At the r²SCAN level, SSeZn2 in R3m, No. 160 shows a mean atomic volume of 21 Å^3/atom.
At the r²SCAN level, Ti2Zn2N in P-3m1 shows a mass density of 6.00 g/cm³, a formation energy with respect to competing phases of 23 meV per atom, an E_coh of 4.36 eV per atom and a total density of states (TDOS) at EF of 0.40 per eV per atom.
At the revTPSS level, InPt4Sb3 in P63/mmc, No. 194 shows a mass density of 12.74 g/cm³ and a total density of states (TDOS) at EF of 0.45 per eV per atom.
According to r²SCAN, Hg2Ti4Zn3 in I4/mmm, No. 139 has a mass density of 8.65 g/cm³, a formation energy with respect to competing phases of 41 meV per atom, an E_coh of 2.84 eV per atom and a total density of states (TDOS) at EF of 0.45 per eV per atom.
At the GGA-PBEsol level, C4Hf3N2TaZr2 in Pmma, No. 51 shows a ΔHf of -1.3 eV per atom.
According to r²SCAN, a (1 1 0)-oriented Ca7O48Ta16Te surface in I4/mmm, No. 139 has an E_surf of 1.0 J/m2.
According to HSE, α-AsLiO6U has a computed smallest direct gap of 4.56 eV and a bandgap calculated with spin–orbit coupling (SOC) of 4.26 eV.
According to r2SCAN+U+rVV10, FeMn2NbO6 in R3, No. 146 has a ΔHf of -2.3 eV per atom.
At the r2SCAN+rVV10 level, InSe2Y in R-3m, No. 166 shows a ΔHf of -1.5 eV per atom.
According to r²SCAN, SnO in P63mc has a mean atomic volume of 22 Å^3/atom. When SnO (P4/nmm) is measured, the volume is 17.46 Å³/atom (diffraction).
At the r²SCAN level, Os3SiTi2 in I4/mmm, No. 139 shows a mean atomic volume of 14 Å^3/atom.
According to band alignment (HSE06, as a correction to r2SCAN+rVV10), the (110) surface of chalcopyrite CdGeAs2 in I-42d (against: TiO2) has a HSE06 electron injection barrier from rutile TiO2 at the most stable facet of 0.34 eV, a hole barrier height from rutile TiO2 (HSE06) of -3.21 eV and a limiting carrier injection barrier from rutile TiO2 (HSE06) of -3.21 eV.